{"formula": "Pb7S4Se3", "sg": "R3m", "xc": "PET-OMat-S (machine-learned potential)", "lowest optical phonon at the zone centre (negative if imaginary) [cm⁻¹]": 19.56}
{"formula": "indium gallium oxide In3GaO6", "sg": "R3", "case": "-2% (0001) biaxial strain", "xc": "DFT-PBEsol", "mean in-plane stress, positive in tension [GPa]": -7.151}
{"formula": "rock salt CsF", "sg": "Fm-3m", "xc": "B3PW91", "calculated smallest direct gap [eV]": 8.179}
{"formula": "mercury zinc telluride Hg4ZnTe5", "sg": "I-4m2", "xc": "AM05", "formation energy [eV per atom]": -0.2}
{"formula": "PbSb2Te4", "case": "two-dimensional (2D) nanosheet", "xc": "DFT-HSE06", "calculated smallest direct gap [eV]": 1.285}
{"formula": "nickel cobalt boride Ni2Co21B6", "sg": "Fm-3m", "xc": "MACE-MPA-0 (machine-learned potential)", "remark": "without LO-TO splitting", "highest zone-center phonon [cm⁻¹]": 571}
{"formula": "Ge3C", "sg": "P63mc", "xc": "DFT-PBE", "formation energy [eV per atom]": 0.6}
{"formula": "Sn2CGe", "sg": "Pm", "xc": "DFT-PBEsol", "volume [Å³ per atom]": 19}
{"formula": "Hf2WMo3N6", "sg": "P3m1", "case": "-2.25% biaxial strain in the (0001) plane", "xc": "optB88-vdW", "density of states within about 0.4 eV of the Fermi level [states/eV per atom]": 0.339}
{"formula": "tantalum oxide Ta2O5", "sg": "Pmm2", "case": "uniaxial strain ε = -1.5% along [100]", "xc": "MACE-MPA-0 (machine-learned potential)", "volume [Å³ per atom]": 13, "lab value": "unstrained Ta2O5 (Pmmm): volume 12.73 Å³/atom (diffraction)"}
{"formula": "scandium gallium nitride ScGaN2", "sg": "R-3m", "xc": "DFT-PBEsol", "remark": "without LO-TO splitting", "highest zone-center phonon [cm⁻¹]": 638}
{"formula": "copper tin oxide CuSn3O4", "sg": "P4mm", "xc": "DFT (LDA)", "remark": "doubtful: it includes the strain energy of another functional's geometry", "formation energy [eV per atom]": -1.3}
{"formula": "LaAsTe3", "sg": "P21/m", "case": "+1.5% uniaxial strain along [100]", "xc": "DFT (LDA)", "volume [Å³ per atom]": 30}
{"formula": "Co2Ni5Al7", "sg": "P2/m", "case": "+2.4% biaxial strain in the (010) plane, other dimensions held", "xc": "DFT (LDA)", "density of states within about 0.4 eV of the Fermi level [states/eV per atom]": 0.508, "energy relative to the unstrained cell [meV/atom]": 15.29, "mean in-plane stress, positive in tension [GPa]": 8.815}
{"formula": "ZrSn2S3Se3", "sg": "Cm", "xc": "rev-vdW-DF2", "remark": "doubtful: the gap is so narrow that the bands may be inverted", "hole mass (harmonic mean over directions) [m_e]": 0.419}
{"formula": "ZrTiO4", "sg": "I-4m2", "case": "+1% biaxial strain in the (001) plane", "xc": "DFT-PBE", "calculated band gap [eV]": 2.1, "lab value": "unstrained ZrTiO4 (alloy, Pbcn): band gap 3.65 eV (diffuse reflectance at room temperature)"}
{"formula": "Li2PdP2O7", "sg": "Imma", "case": "uniaxial strain ε = +1.5% along [100]", "xc": "PET-OMAD-S (machine-learned potential)", "energy relative to the unstrained cell [meV/atom]": 0.224, "uniaxial stress, positive in tension [GPa]": 0.323}
{"formula": "tungsten vanadium telluride WVTe4", "case": "two-dimensional (2D) nanosheet, lattice parameters set to WMoTe4 values", "xc": "r2SCAN+rVV10", "density of states within about 0.2 eV of the Fermi level [states/eV per atom]": 0.609}
{"formula": "Fe2Ni2N", "sg": "Cmmm", "xc": "DFT-PBEsol", "volume [Å³ per atom]": 10}
{"formula": "zirconium titanium silicide Zr3TiSi4", "sg": "Pm", "xc": "DFT-r2SCAN", "remark": "doubtful: it includes the strain energy of another functional's geometry", "formation energy [eV per atom]": -0.9}
{"formula": "strontium lead titanium oxide SrPbTi2O6", "sg": "I-42m", "xc": "DFT-PBEsol", "remark": "doubtful", "hole mass (harmonic mean over directions) [m_e]": 1.039}
{"formula": "Sn4S3Te", "sg": "R-3m", "case": "lattice parameters set to Ge4S3Te values", "xc": "DFT-r2SCAN", "calculated band gap [eV]": 0.0}
{"formula": "palladium nickel tin silicide PdNi3Sn2Si2", "sg": "Pm", "case": "-1% (001) biaxial strain", "xc": "WC", "calculated band gap [eV]": 0.0}
{"formula": "palladium nickel germanide PdNiGe4", "sg": "R-3m", "xc": "PET-OMat-S (machine-learned potential)", "remark": "without LO-TO splitting", "highest zone-center phonon [cm⁻¹]": 201}
{"formula": "Ni4As3Bi", "sg": "Pmm2", "case": "uniaxial strain ε = -1.5% along [100]", "xc": "revPBE", "density of states within about 0.2 eV of the Fermi level [states/eV per atom]": 0.615}
{"formula": "Ga2TeSe", "sg": "P-6m2", "case": "-2.4% biaxial strain in the (0001) plane", "xc": "DFT-HSE06", "calculated smallest direct gap [eV]": 1.357, "lab value": "GaTe0.5Se0.5 (alloy, monoclinic, C2/m): band gap 1.8 eV (nanostructure, photoluminescence)"}
{"formula": "GeSi5N8", "sg": "Pm", "case": "+1.5% (010) biaxial strain", "xc": "GFN1-xTB (tight binding)", "volume [Å³ per atom]": 12}
{"formula": "tantalum molybdenum nitride TaMoN2", "sg": "P63/mmc", "case": "+0.75% (10-10) biaxial strain", "xc": "MACE-MPA-0 (machine-learned potential)", "energy relative to the unstrained cell [meV/atom]": 2.484, "mean in-plane stress, positive in tension [GPa]": 4.961}
{"formula": "tungsten molybdenum oxide W3MoO12", "sg": "R-3", "xc": "DFT-PBEsol", "remark": "doubtful: it includes the strain energy of another functional's geometry", "formation energy [eV per atom]": -2.1}
{"formula": "Ti-Ta-Nb-Mo compound TiTaNbMo3", "sg": "Cmm2", "case": "[001]–[010] shear strain: +2.25%", "xc": "PET-OMat-S (machine-learned potential)", "energy relative to the unstrained cell [meV/atom]": 1.745, "shear stress [GPa]": 1.509}
{"formula": "rock-salt PbSe", "sg": "Fm-3m", "xc": "GW (G₀W₀@PBE)", "calculated band gap [eV]": 0.7, "lab value": "band gap 0.28 eV (300 K)"}
{"formula": "Cd3ZnTe2Se2", "sg": "Pm", "case": "-1.5% (001) biaxial strain", "xc": "DFT-PBEsol", "longest distance from Se to its first shell of neighbours [Å]": 2.653, "strain normal to the (001) plane [%]": 1.518}